Computed values

La4O4Se3 [Amm2] by HSE06+D3 → calculated minimum direct band gap 2.20 eV, ρ 6.41 g/cm³, energy above the convex hull of competing phases -27 meV atom⁻¹ [measured: band gap = 1.89 eV (diffuse reflectance), density = 6.19 g/cm³ (single crystal, directly measured density)]
FeGa3O6 [Pm] by HSE06 → calculated minimum direct band gap 3.47 eV [measured: Ga1.5Fe0.5O3 (alloy, C2/m): smallest direct gap = 3.68 eV (film, doped, optical transmission)]